Computed values

Within DFT-HSE06, Bi substituting for Al in aluminium antimonide (AlSb) (1 of 27 replaced) is found to have an a-axis lattice constant of 6.200 Å, a ⟨dNN⟩ (dopant site, 4-fold coordination) of 2.972 Å and a lattice volume change on a per-atom basis of 1.475 %. Within DFT-r2SCAN, TiSiGe (P2/c) is found to have an a-axis lattice constant of 4.875 Å, a b-axis lattice constant of 8.651 Å, a cell length c of 4.871 Å, a density ρ of 5.520 g/cm³, a ⟨dNN⟩ of 2.542 Å and a lattice parameter β (conventional cell) of 119.5 °. Within DFT-r2SCAN, Bi substituting for Cu in černýite (copper cadmium tin sulphide) (1 of 8 replaced) is found to have an a-axis lattice constant of 5.589 Å, a cell length c of 11.31 Å, a ⟨dNN⟩ (dopant site, 4-fold coordination) of 2.694 Å and a lattice volume change on a per-atom basis of 4.034 %. Within DFT-PBEsol, Al substituting for Co in LaCo2 (Fd-3m) (1 in 16) is found to have an a-axis lattice constant of 7.192 Å, a ⟨dNN⟩ (dopant site, 6-fold coordination) of 2.527 Å and a lattice volume change on a per-atom basis of 1.925 %. Sn substituting for Al in Al2CS (P-4m2) (1 of 16 replaced) was studied in DFT-r2SCAN, where its a-axis lattice constant equals 3.460 Å, its cell length c equals 5.160 Å, its ⟨dNN⟩ (dopant site, 2-fold coordination) equals 2.120 Å and its lattice volume change on a per-atom basis equals 1.861 %. As measured, SnS2 (P-3m1) has a = 3.67 Å (CdI2-type layered, single crystal, HRTEM). 2H-stannic sulfide (P-3m1) was studied in r²SCAN+D3(BJ), where its a-axis lattice constant equals 3.658 Å and its cell length c equals 5.939 Å. ordered Sn0.5Si2.5N4 (Pm) was studied in DFT-r2SCAN, where its a-axis lattice constant equals 7.716 Å, its b-axis lattice constant equals 2.985 Å and its cell length c equals 7.855 Å. Within DFT-r2SCAN, Nb substituting for Rh in RhSn2 (I4/mcm) (1 of 8 replaced) is found to have an a-axis lattice constant of 6.518 Å, a cell length c of 5.668 Å, a ⟨dNN⟩ (dopant site, 10-fold coordination) of 2.868 Å and a lattice volume change on a per-atom basis of 1.871 %. Si substituting for As (next to 1 Ga and 3 In) in In2Ga2BAs5 (R3m) (Si doping level: 20%) was studied in DFT-r2SCAN, where its a-axis lattice constant equals 3.950 Å, its cell length c equals 50.69 Å, its ⟨dNN⟩ (dopant site, 4-fold coordination) equals 2.544 Å and its lattice volume change on a per-atom basis equals -1.756 %. Br substituting for Cl in CsClF6 (R-3m) (1 in 4) was studied in DFT-r2SCAN, where its a-axis lattice constant equals 5.695 Å, its cell length c equals 15.18 Å, its ⟨dNN⟩ (dopant site, 6-fold coordination) equals 1.882 Å and its lattice volume change on a per-atom basis equals 1.203 %. Measurements on Rb2GeF6 (P63mc) find a = 5.94, c = 9.63 Å (hexagonal, Rb2MnF6 type). hexagonal rubidium hexafluorogermanate (P63mc) was studied in DFT-HSE06, where its a-axis lattice constant equals 6.026 Å and its cell length c equals 9.824 Å. Within r²SCAN+D3(BJ), Cl substituting for Se (site 3 of 7) in InGa7TeSe7 (P3m1) (1 of 21 replaced) is found to have an a-axis lattice constant of 3.839 Å, a cell length c of 32.44 Å, a ⟨dNN⟩ (dopant site, 3-fold coordination) of 2.576 Å and a lattice volume change on a per-atom basis of 0.224 %.